Simulation summary

* Ru4Ge3Si (space group R3, rhombohedral): PBE average volume per atom 14.3 Å^3/atom
* NaLuTi2O6 (space group Amm2, orthorhombic): PBE average volume per atom 11.8 Å^3/atom
* Cs2CuCl4 (space group I4/mmm, tetragonal): PBEsol average volume per atom 28.9 Å^3/atom; vs experiment: Cs2CuCl4 (Pnma): volume 32.85 Å³/atom (diffraction)
* YGa2 (space group P6/mmm): PBEsol average volume per atom 20.2 Å^3/atom; vs experiment: volume 21.05 Å³/atom (diffraction)
* MoOsSe2Te2 (space group P2/m, monoclinic): PBE average volume per atom 22.2 Å^3/atom
* Li4MnFe3O8 (space group P-1, triclinic): PBE+U average volume per atom 9.4 Å^3/atom
* FeCo3 (space group P-6m2, hexagonal): PBEsol average volume per atom 10.5 Å^3/atom
* Cr2HF (space group P-4m2, tetragonal): PBEsol (remark: not the ground state) average volume per atom 10.3 Å^3/atom
* Th3B2C3 (space group P2/m, monoclinic), +2% uniaxial strain along [001]: PET-MAD-S 1.6 (machine-learned potential) average volume per atom 15.8 Å^3/atom
* K2TeO3 (space group P-3, trigonal), -3% biaxial strain in the (0001) plane: PBEsol average volume per atom 19.1 Å^3/atom; vs experiment: unstrained K2TeO3 (P-3): volume 20.11 Å³/atom (diffraction)
* CdFeO2 (space group P4/mmm, tetragonal): SevenNet-l3i5 (machine-learned potential) average volume per atom 12.4 Å^3/atom
* La4AgHgCu2Sb8 (space group I-42m): PET-MAD-S 1.6 (machine-learned potential) average volume per atom 26.1 Å^3/atom